Compound  Symmetry  Case  Theory  Result  measured
C4N5S3  P-1, No. 2  under 3 GPa pressure  r2SCAN+D3(BJ)  cell length a 3.965 Å; b lattice parameter 8.116 Å; c lattice constant 9.547 Å; ρ 2.471 g cm⁻³; mean distance to the closest neighbouring atom 1.425 Å; d_min(S–first shell) 1.615 Å  C4N5S3 (P-1): a = 4.446, b = 8.407, c = 9.671 Å (single crystal, 293 K, single-crystal X-ray diffraction, on the paper's own axes)
InAlPAs  Pmm2, No. 25  uniaxially strained by -1.5% along [001]  PBEsol  cell length a 4.089 Å; b lattice parameter 4.116 Å; c lattice constant 5.684 Å; ρ 4.300 g cm⁻³; mean distance to the closest neighbouring atom 2.448 Å; d_min(In–first shell) 2.540 Å  -
BaPdSn2  Pnma, No. 62  -  r2SCAN  cell length a 8.904 Å; b lattice parameter 7.499 Å; c lattice constant 6.496 Å; ρ 7.368 g cm⁻³; mean distance to the closest neighbouring atom 2.924 Å  -
GeSeTe  Immm  at 1.5 GPa  r2SCAN+D3(BJ)  cell length a 3.717 Å; b lattice parameter 7.605 Å; c lattice constant 12.16 Å; ρ 5.395 g cm⁻³; mean distance to the closest neighbouring atom 2.466 Å; d_min(Te–first shell) 2.587 Å  GeSeTe (α) at ambient pressure: density 5.6 g/cm³
Ta2MoSe2Te4  P3m1  -  r2SCAN+rVV10  cell length a 3.557 Å; c lattice constant 21.24 Å; ρ 8.036 g cm⁻³; mean distance to the closest neighbouring atom 2.714 Å  -
SmFeSi  P4/nmm, No. 129  -  PBEsol  cell length a 4.014 Å; c lattice constant 6.672 Å; ρ 7.239 g cm⁻³; mean distance to the closest neighbouring atom 2.513 Å  a = 4.031, c = 6.82 Å (PbFCl type)
Fe3Sn2  R-3m, No. 166  under 6 GPa pressure  PBEsol  cell length a 5.180 Å; c lattice constant 19.01 Å; ρ 9.134 g cm⁻³; mean distance to the closest neighbouring atom 2.528 Å; d_min(Fe–first shell) 2.467 Å; longest center-to-vertex distance in the Fe coordination polyhedron 2.730 Å  Fe3Sn2 (rhombohedral, R-3m) at ambient pressure: a = 5.344, c = 19.845 Å
Al6NP4As  P3m1  at 4 GPa  HSE06  cell length a 3.720 Å; c lattice constant 18.35 Å; ρ 2.830 g cm⁻³; mean distance to the closest neighbouring atom 2.229 Å; d_min(Al–first shell) 1.868 Å; longest center-to-vertex distance in the Al coordination polyhedron 2.391 Å  -
V6FeNi6  R-3m  -  PBE  cell length a 4.639 Å; c lattice constant 24.98 Å  -
Ti4IrNi3  R-3m, No. 166  (0001) plane strained biaxially by +1.6%  r2SCAN  cell length a 4.329 Å; c lattice constant 20.60 Å; ρ 8.338 g cm⁻³; mean distance to the closest neighbouring atom 2.552 Å; d_min(Ir–first shell) 2.655 Å; longest center-to-vertex distance in the Ir coordination polyhedron 2.960 Å  -
Ga5AlN2As4  Cm  +1.5% uniaxial strain along [001]  r2SCAN  cell length a 15.87 Å; b lattice parameter 3.748 Å; c lattice constant 7.692 Å; ρ 5.259 g cm⁻³; mean distance to the closest neighbouring atom 2.171 Å; d_min(As–first shell) 2.379 Å  -
FeCo5Au2N2  I4/mmm  -  r2SCAN  cell length a 5.417 Å; c lattice constant 7.703 Å; ρ 11.35 g cm⁻³; mean distance to the closest neighbouring atom 2.076 Å  -
WMoSSe3  Pm, No. 6  -  r2SCAN+D3(BJ)  cell length a 5.657 Å; b lattice parameter 3.268 Å; c lattice constant 12.90 Å; ρ 7.644 g cm⁻³; mean distance to the closest neighbouring atom 2.465 Å; ∠(a, c) of the conventional cell 90.03 °  -
Nb8Co4SnSb3  Cm, No. 8  -  r2SCAN  cell length a 10.79 Å; b lattice parameter 7.381 Å; c lattice constant 7.837 Å; ρ 8.641 g cm⁻³; mean distance to the closest neighbouring atom 2.537 Å; ∠(a, c) of the conventional cell 115.8 °  -
CuAg3V4O12  Immm  -3% biaxial strain in the (001) plane  PBEsol  cell length a 7.118 Å; b lattice parameter 7.119 Å; c lattice constant 7.630 Å; ρ 6.725 g cm⁻³; mean distance to the closest neighbouring atom 1.935 Å; d_min(Cu–first shell) 1.961 Å  -
Fe2CoAl2Ga2  Fmmm, No. 69  -  r2SCAN  cell length a 5.688 Å; b lattice parameter 7.913 Å; c lattice constant 7.956 Å; ρ 6.752 g cm⁻³; mean distance to the closest neighbouring atom 2.436 Å; d_min(Fe–first shell) 2.436 Å  -